First-principles data

[DFT (LDA)] Ni3Sn4 (#12), shear strain of +3.6% between the [010] and [100] directions: density of states N(E) averaged over approximately EF ± 0.2 eV = 0.400 states/eV per atom, energy relative to the unstrained structure = 3.889 meV atom⁻¹, stress in shear = 2.025 GPa
[HSEsol] MnNi3Ga2 (#164), biaxially strained by +1.5% in the (0001) plane (remark: doubtful): energy relative to the unstrained structure = 5.564 meV atom⁻¹, mean in-plane stress σ∥ (positive = tensile) = 5.042 GPa
[DFT (r2SCAN)] V3Fe5 (#155), at the lattice parameters of Mn3Fe5 (remark: doubtful): mean nearest-neighbor separation = 2.415 angstrom, mean V-site bond distance (CN = 14) = 2.754 angstrom
[hybrid DFT (HSE06)] L12 Ni3Co (#221) (remark: without LO-TO splitting): ω_max(Γ) = 297 1/cm
[BEEF-vdW] Ta3VPt4Al4 (#215): formation energy per atom = -0.54 eV/atom
[DFT-PBEsol] lanthanum monogermanide (#11): average volume per atom = 26.0 Å3/atom [experiment: LaGe (Cmcm): volume 26.46 Å³/atom (diffraction)]
[DFT-PBEsol] Sc2S2Te (Immm): transverse elastic wave velocity in the polycrystal = 2.888 km/s, θD^el = 330.6 K
[optPBE-vdW] Li2PbGeTeS2Se (#8): CBM effective mass = 0.40 m0
[DFT-PBEsol] AgAuAs2O4 (Pm): CBM effective mass = 0.57 m0
[hybrid DFT (HSE06)] VMnAl2 (#216): formation energy per atom = 0.14 eV/atom
[MS0] SrLi2GeS2Se2 (C2), -1% biaxial strain in the (001) plane: average volume per atom = 22.5 Å3/atom
[rev-vdW-DF2] indium monoarsenide (#129) (remark: without LO-TO splitting): ω_max(Γ) = 173 1/cm [experiment: InAs (F-43m): highest zone-centre phonon 216.3 cm⁻¹ (Raman line scan)]
[DFT-PBEsol] Ca2BiTaO6 (#148): formation energy per atom = -2.60 eV/atom
[DFT-PBEsol] Hf2Si (I4/mcm), +2.4% biaxial strain in the (001) plane (remark: doubtful): density of states N(E) averaged over approximately EF ± 0.2 eV = 0.368 states/eV per atom
[PET-OMat-S (machine-learned potential)] NiWF6 (R-3) (remark: without LO-TO splitting): ω_max(Γ) = 623 1/cm
[r²SCAN-L] Cd5HgSe4Te2 (P3m1): average volume per atom = 31.5 Å3/atom
[DFT-PBEsol] HfFe4Pd (F-43m), +6.75% shear strain between [110] and [001] (remark: without LO-TO splitting): ω_max(Γ) = 379 1/cm
[HSE06@PBE] tetragonal rutile tin(IV) oxide: calculated lowest direct band-gap energy E_dir = 2.724 eV [experiment: band gap 3.7 eV (rutile, 0 K)]
[GAM] Cs4AuBr3 (#65): average volume per atom = 51.6 Å3/atom
[PET-MAD-S 1.6 (machine-learned potential)] scheelite-type scandium orthovanadate (remark: without LO-TO splitting): ω_max(Γ) = 814 1/cm [experiment: highest zone-centre phonon 826.1 cm⁻¹ (powder, Raman)]
[hybrid DFT (HSE06)] Sc6Se3Te2O (#12): density of states N(E) averaged over approximately EF ± 0.4 eV = 0.374 states/eV per atom, maximum phonon frequency at Γ (simulation cell) = 334.2 1/cm, excess enthalpy over a mechanical mixture of R-3m Sc2SeTe and R-3m Sc2SeO = 78.25 meV atom⁻¹
[SevenNet-l3i5 (machine-learned potential)] Li2MgCl4 (#65): incompressibility = 24 GPa
[DFT (r2SCAN)] Sc2Si3 (#44): ρ = 3.181 g/cm^3, mean nearest-neighbor separation = 2.498 angstrom, a = 3.720 angstrom, lattice parameter b = 3.739 angstrom, unit-cell edge length c = 13.07 angstrom, mean radius of the first coordination shell around the scandium site = 2.855 angstrom
[DFT (r2SCAN)] BaCuGa (#187) (remark: without LO-TO splitting): ω_max(Γ) = 159 1/cm